At the PW91 level, MgSnN2 (R3m) shows a VRH shear modulus G of 49.83 GPa, a VRH Young's modulus of 129.6 GPa, an elastic tensor component C11 of 195.2 GPa, an elastic tensor component C12 of 78.19 GPa, an elastic tensor component C13 of 51.63 GPa and an elastic tensor component C33 of 219.4 GPa.
According to r2SCAN+D3(BJ), monoclinic InSe (remark: doubtful) has an average electron effective mass of 0.25 mₑ. Measurements on InSe (phase not stated) find an electron mass of 0.143 m_e.
At the rev-vdW-DF2 level, tetragonal InSc2Y2N5 (I4/mmm) ((001) plane strained biaxially by +1%) shows a theoretical min. direct gap of 0.338 eV.
According to AM05, cubic perovskite NbKO3 ((001) plane strained biaxially by +1.5%) has an E(ε) − E(0) of 7.068 meV atom⁻¹ and a mean in-plane normal stress in the tension-positive convention of 6.290 GPa.
According to rev-vdW-DF2, orthorhombic Hf2S3Se (Imm2) (remark: doubtful: the gap is so narrow that the bands may be crossed or inverted) has a theoretical min. direct gap of 0.355 eV.
At the PBE+U level, monoclinic VAl2Mn3O8 (C2/m) shows an average volume per atom of 11.0 Å³ per atom.
At the PBE+D3(BJ) level, SnSSe (P-3m1) shows a density of 5.290 g/cc, an average nearest-neighbor distance of 2.657 Å, a lattice constant a of 3.754 Å, a cell parameter along the c axis of 11.81 Å and a ⟨dNN⟩ (Sn site, 6-fold coordination) of 2.657 Å. Measurements on it find a = 3.716 Å (CdI2 type (C6)).
At the GGA-PBE level, perovskite-type RbNbO3 (Amm2) shows a theoretical min. direct gap of 3.016 eV.
According to revTPSS, cubic perovskite SnPbO3 (pressure: 8 GPa) has an average volume per atom of 13.0 Å³ per atom. When SnPbO3 (Fd-3m) at ambient pressure is measured, the volume is 15.39 Å³/atom (diffraction).
According to GGA-PBEsol, monoclinic PbHgAuP2 (Cm) has a formation energy from the elements of -0.03 eV/atom.
At the HSE level, BaSrRu2O6 (Imm2) shows a theoretical VBM–CBM gap of 0.00 eV.
At the GGA-PBE level, rhombohedral Ta2NaLiO6 (R3) shows a formation energy from the elements of -2.75 eV/atom.
At the GGA-PBEsol level, tetragonal Zr3HfO8 (P-42m) ((110) in-plane biaxial strain of -3%, no out-of-plane cell relaxation) (remark: doubtful) shows a longest center-to-vertex distance in the Hf coordination polyhedron of 2.043 Å.
According to GGA-PBEsol, trigonal Al2GaP2Sb (P3m1) (in the GaAl2P2As lattice) has a theoretical VBM–CBM gap of 0.00 eV.
According to GGA-PBEsol, β-Si3N4 ((11-20) plane strained biaxially by +2.25%) has a hole conductivity effective mass (directional harmonic mean) of 0.999 mₑ, an E(ε) − E(0) of 14.96 meV atom⁻¹ and a mean in-plane normal stress in the tension-positive convention of 10.02 GPa.
According to PET-OMat-S (machine-learned potential), PtAlPb (Imma) has a bulk modulus of 90 GPa.
At the GGA-PBE level, tetragonal Pb2LaNaO6 (I-42m) (in the NaLaSn2O6 lattice) shows an average nearest-neighbor distance of 2.167 Å and a ⟨dNN⟩ (Pb site, 6-fold coordination) of 2.102 Å.
According to r²SCAN, cubic ZrHfSrEuO6 (F-43m) (pressure: 2 GPa) has a magnetic moment of 0.70 Bohr magnetons per atom.
According to rev-vdW-DF2, h-BN (uniaxially strained by +0.8% along [1-100]) (remark: doubtful) has a hole conductivity effective mass (directional harmonic mean) of 1.035 mₑ.
According to PET-MAD-S 1.6 (machine-learned potential), monoclinic GaInCu2O4 (P2/m) (uniaxially strained by -1% along [100]) (remark: without LO-TO splitting) has a highest Γ-point phonon frequency of 688 cm-1.
At the MACE-MPA-0 (machine-learned potential) level, hexagonal PbInSi (P63/mmc) shows an average volume per atom of 25.5 Å³ per atom.
According to GGA-PBE, rhombohedral FeLiC2O6 (R32) has a formation energy from the elements of -1.43 eV/atom.
At the HSE level, orthorhombic GaInAs2 (Fdd2) shows a theoretical VBM–CBM gap of 0.81 eV. Experimentally, Ga0.5In0.5As (alloy) has a band gap of 0.8 eV (polycrystal, 100 K, direct, n = 5e16 to 2.5e18 cm-3, photoconductivity).
At the SevenNet-l3i5 (machine-learned potential) level, orthorhombic Zn3CdO4 (Amm2) shows a VRH shear modulus G of 26.17 GPa, a VRH Young's modulus of 72.65 GPa, a Poisson's ratio (Hill) of 0.388, a vL (polycrystal) of 5.110 km/s, a polycrystalline shear wave velocity of 2.186 km/s and a Debye temperature from elastic constants of 304.3 K.